Computed values

[PBEsol] cubic BaFeO3 (Pm-3m), (111)-layered antiferromagnetic order: average volume per atom = 12 A^3/atom [expt.: BaFeO3 (R3m): volume = 13.08 Å³/atom (293 K, diffraction)]
[PBE+U] triclinic Ca4GdAu2 (P-1): lattice parameter a = 6.834 Å, cell length b = 7.697 Å, lattice parameter c = 9.015 Å
[r²SCAN] tetragonal Ni2PtCuAl2 (P-4m2), under an applied pressure of 5 GPa: average volume per atom = 15 A^3/atom
[PBE] matlockite-type BaFCl (P4/nmm), -0.5% uniaxial strain along [110]: harmonic average of the effective mass of holes over crystal directions = 1.722 m0, strain energy Es = 0.096 meV per atom, applied uniaxial stress (σ > 0 for tension) = -0.229 GPa
[LDA] orthorhombic HgS (Cmc21): calculated energy band gap = 0.0 eV [expt.: HgS (cinnabar (alpha), P3121): band gap = 2.1 eV (direct)]
[PBEsol] B2 RbCl, +0.5% (110) biaxial strain: theoretical density = 3.396 g cm⁻³, average nearest-neighbor distance ⟨dNN⟩ = 3.364 Å, minimum distance from Rb to its nearest neighbors = 3.364 Å, longest center-to-vertex distance in the Rb coordination polyhedron = 3.384 Å, εzz (z normal to the (110) plane) = -0.369 % [expt.: unstrained RbCl (cubic, Fm-3m): density = 2.797 g/cm³ (single crystal, 300 K)]
[LDA] Ca2SnGeF8 (P4mm): average volume per atom = 13 A^3/atom
[PBE] tetragonal Cu2CoSnSe4 (I-42m): D(E) averaged from about 0.2 eV below to about 0.2 eV above EF = 0.442 states/eV per atom, spin polarization near the Fermi level = -32.82 %, largest atomic spin magnetic moment = 1.866 μ_B
[SevenNet-0 (machine-learned potential)] orthorhombic Ti2N2O (Cmc21) (remark: without LO-TO splitting): highest optical phonon frequency at Γ = 726 1/cm
[PBEsol] trigonal Cs4RhAgC4 (P-3m1): enthalpy of formation = 0.2 eV/atom
[PBE] GePb4 (R-3m): D(E) averaged from about 0.2 eV below to about 0.2 eV above EF = 0.287 states/eV per atom, Hill shear modulus = 10.92 GPa, VRH-averaged elastic modulus E = 29.11 GPa, second-order elastic constant C11 = 44.61 GPa, second-order elastic constant C12 = 20.53 GPa, second-order elastic constant C13 = 21.23 GPa
[MACE-MPA-0 (machine-learned potential)] monoclinic Sc3In2Al3N8 (Cm): average volume per atom = 11 A^3/atom